evGW0 gives lanthanum orthovanadate (P21/c) (structure from r2SCAN relaxation) a theoretical band gap of 6.01 eV. Experimentally, it has a band gap of 3.4 eV (monoclinic monazite, powder, 300 K, diffuse reflectance).
r2SCAN+rVV10 gives PdBa6P2 (C2/m) a theoretical band gap of 0.00 eV.
r²SCAN gives PbAg2LiF8 (P1) a theoretical band gap of 0.24 eV.
GW (G₀W₀@HSE06) gives AgGeSiP3 (Cm) a theoretical band gap of 0.58 eV.
HSE gives PdAgTeO6 (P-31c) a theoretical band gap of 0.29 eV.
GW (G₀W₀@r2SCAN) gives Ag6SrF8 (R-3) a theoretical band gap of 3.26 eV.
r2SCAN+rVV10 gives dibarium nitride (C2/m) a theoretical band gap of 0.00 eV. In the lab, Ba2N (R-3m) shows a band gap of 0 eV (metallic, no gap).
r2SCAN+U gives Na6MnF12 (P-1) a theoretical band gap of 0.88 eV.
GW (G₀W₀@r2SCAN) gives AgCd2InSe4 (I-42m) a theoretical band gap of 1.42 eV.
GW (G₀W₀@HSE06) predicts that HgCu2GeTeSe3 (Cm) has a theoretical band gap of 0.58 eV.
HSE predicts that CrNiK2Se4 (Fddd) has a theoretical band gap of 0.69 eV.
HSE predicts that Ba3ReN4 (Pmn21) has a theoretical band gap of 0.45 eV.
HSE gives Fr3Co2Cl8 (R-3m) a theoretical band gap of 0.49 eV.
HSE gives Ti12BaSe16 (P-1) a theoretical band gap of 0.54 eV.
G₀W₀@HSE06 predicts that half-Heusler zirconium nickel stannide (F-43m) (structure from r2SCAN relaxation) has a theoretical band gap of 0.77 eV. In experiments on it, the band gap is 0.66 eV (half-Heusler, single crystal, ARPES).
HSE predicts that V3RuS6 (P6322) has a theoretical band gap of 0.41 eV.
HSE predicts that Rb8I3Cl4 (C2/m) has a theoretical band gap of 0.52 eV.
HSE predicts that PtMgRa2O6 (Fm-3m) has a theoretical band gap of 0.51 eV.
GW (G₀W₀@r2SCAN) predicts that ScCuSrTe3 (Cmcm) has a theoretical band gap of 1.24 eV.
r2SCAN+U gives trivanadium heptaoxide (P21) a theoretical band gap of 0.56 eV.
GW (G₀W₀@r2SCAN) gives lanthanum pyrosilicate (P21/c) a theoretical band gap of 7.17 eV.
G₀W₀@HSE06 gives double perovskite AgTlCs2Br6 (at the HSE06 geometry) a theoretical band gap of 0.87 eV. When it is measured, the band gap is 0.95 eV.
G₀W₀@r2SCAN gives stannite-type CZGSe (at the HSE06 geometry) a theoretical band gap of 0.69 eV. When Cu2ZnGeSe4 (I-4) is measured, the band gap is 1.38 eV (powder, diffuse reflectance).
GW (G₀W₀@r2SCAN) gives LaCO (C2/m) a theoretical band gap of 5.01 eV.